Calculated properties

copper aluminum disulfide in P-4m2 by WC → volume 18.3 Å³/atom; vs experiment: CuAlS2 (I-42d): volume = 18.38 Å³/atom (diffraction)
C3Ta2VW in R3m by PET-OMat-S (machine-learned potential) (remark: without LO-TO splitting) → top optical phonon 690 cm-1